Calculated properties

Task: estimate the r2SCAN result for BaCrNiAs2 (space group I-4m2, tetragonal) (pressurized to 12 GPa).
Answer: minimum optical phonon frequency ω_min at the Γ point (imaginary modes negative) 116.5 cm-1

Q: What does r2SCAN give for Mg2RuH6 (space group Fm-3m)?
A: The V/N is 8.0 Å^3/atom.

Q: What does PBEsol give for Ga5AlAs6 (space group C222, orthorhombic) (remark: doubtful)?
A: The static relative permittivity is 15.1.

Task: estimate the rVV10 result for TiSnSSe3 (space group P3m1, trigonal) (pressurized to 1.5 GPa).
Answer: V/N 23.3 Å^3/atom

Q: What does optPBE-vdW give for ordered RbHgTe0.5Se0.5 (space group C2/m, monoclinic)?
A: The electron band mass is 0.31 m₀.

Task: estimate the r2SCAN result for NbTi2C2N (space group P3m1, trigonal).
Answer: electronic DOS in a window of about ±0.2 eV centered on the Fermi energy 0.322 states/eV per atom, polarization-averaged intraband plasma energy 5.140 eV, basal-plane Drude plasma energy ħω_p 5.569 eV, c-axis Drude plasma frequency 4.149 eV, (ρλ)_avg over directions 11.41 10⁻¹⁶ Ω m² and ρλ figure of merit for basal-plane transport 10.04 10⁻¹⁶ Ω m²

Task: estimate the PET-MAD-S 1.6+D3(BJ) (machine-learned potential) result for Ga3AlBP5 (space group R3m, rhombohedral) (-2.25% uniaxial strain parallel to [11-20]).
Answer: V/N 18.1 Å^3/atom

Q: What does LDA give for NiPtSb2 (space group P-3m1, trigonal)?
A: The ΔE_f is -0.39 eV atom⁻¹.

Q: What does LDA give for FeIr3 (space group P4/mmm, tetragonal) (+2.4% isotropic strain within the (110) plane)?
A: The computed bandgap energy is 0.00 eV.

Q: What does LDA give for ordered GaP0.25As0.25Sb0.5 (space group Amm2, orthorhombic)?
A: The Θ_D (elastic) is 305.6 K.

Task: estimate the r2SCAN result for Co2PdSn4 (space group R-3m, rhombohedral) (+2.25% isotropic strain within the (0001) plane).
Answer: unit-cell edge length a 4.173 Å, unit cell dimension c 26.85 Å, ρ 8.603 g/cc, average nearest-neighbor distance 2.631 Å, smallest first-neighbour distance of palladium 2.644 Å and maximum first-shell bond length around palladium 2.795 Å

Q: What does vdW-DF3-opt1 give for bismuth sulfide iodide (space group P3m1, trigonal) (remark: without LO-TO splitting)?
A: The highest phonon wavenumber at q = 0 (without LO–TO splitting) is 235 cm-1.
Experimentally, BiSI (orthorhombic paraelectric, Pnma) has a highest zone-centre phonon of 285 cm⁻¹ (film, Raman).